{"compound": "KReP2", "space_group": "P6_3/mmc", "method": "r²SCAN+rVV10 with independent particles and G0W0's gap", "IPA optical dielectric constant": 12.76, "spread in the absorption edge across light polarizations [eV]": 1.28, "maximum theoretical power conversion efficiency (PCE) of a solar absorber layer 500 nm thick [%]": 29.7, "absorption coefficient at 1064 nm [per μm]": 3.10}
{"compound": "Li6Cd5", "space_group": "Ibam", "method": "PBEsol", "theoretical density [g/cm^3]": 4.99, "total density of states (TDOS) at E_F [per eV per atom]": 0.32}
{"compound": "alpha-NaTiO(PO4)", "method": "HSE06", "computed band-gap energy [eV]": 4.89}
{"compound": "CuFeS2", "space_group": "I-42d", "method": "r²SCAN+rVV10, averaged at 300 K", "⟨m_h*⟩ [m_0]": 1.02}
{"compound": "Li4UO5", "space_group": "I4/m", "method": "r2SCAN", "computed lowest direct bandgap [eV]": 2.39}
{"compound": "Ta5SnH4", "space_group": "P-4m2", "method": "r2SCAN", "volume [Å^3/atom]": 12.0}
{"compound": "ε-Zn(OH)2", "method": "HSE06 with spin-orbit coupling", "valley splitting energy at the top of the valence band with the HSE06 hybrid functional [meV]": 0.000}
{"compound": "SrZn2Al2", "space_group": "I4/mmm", "method": "r2SCAN", "theoretical density [g/cm^3]": 4.45, "formation energy with respect to competing phases [meV/atom]": -33, "E_coh [eV/atom]": 2.71, "total density of states (TDOS) at E_F [per eV per atom]": 0.34}
{"compound": "ScNbSnB2", "space_group": "P3m1", "method": "r2SCAN", "ΔE_f [eV/atom]": -0.70}
{"compound": "SrNpN3", "space_group": "Pm-3m", "method": "r2SCAN", "theoretical density [g/cm^3]": 8.29, "formation energy with respect to competing phases [meV/atom]": 57, "E_coh [eV/atom]": 5.22}
{"compound": "CdSb2O6", "space_group": "P-31m", "method": "PBE", "CBM effective mass [m_0]": 0.24}
{"compound": "zircon-type YAsO4", "space_group": "I41/amd", "system": "temperature: 300, grain: 20", "method": "Boltzmann equation in r²SCAN", "lattice thermal conductivity (κ_xx + κ_yy + κ_zz)/3 at 300 K (r2SCAN, BTE) [W/mK]": 13.39, "minimum over directions of the lattice thermal conductivity κ_l at 300 K from r2SCAN Boltzmann transport [W/mK]": 11.13, "lattice thermal conductivity anisotropy ratio κ_max/κ_min at 300 K (BTE, r2SCAN)": 1.61, "r2SCAN Boltzmann-equation mean phonon linewidth relative to frequency at 300 K [%]": 1.2, "Wigner coherence term as a fraction of the total lattice thermal conductivity at 300 K (r2SCAN, Boltzmann transport) [%]": 3, "lattice contribution to the thermal conductivity κ_lat (300 K, 20 nm grains, r2SCAN) [W/mK]": 5.5}
{"compound": "tetragonal SiS2", "space_group": "I-42d", "method": "HSE06", "computed band-gap energy [eV]": 4.03}
{"compound": "hexagonal antiperovskite Ba3SbN", "space_group": "P63/mmc", "method": "HSE06", "computed lowest direct bandgap [eV]": 1.43}
{"compound": "LiAlH4", "space_group": "I41/a", "measured": "LiAlH4 (P21/c): volume = 11.47 Å³/atom (diffraction)", "method": "PBE0", "volume [Å^3/atom]": 8.8}
{"compound": "Na3TaTe4", "space_group": "I-43m", "method": "HSE06", "computed band-gap energy [eV]": 1.41}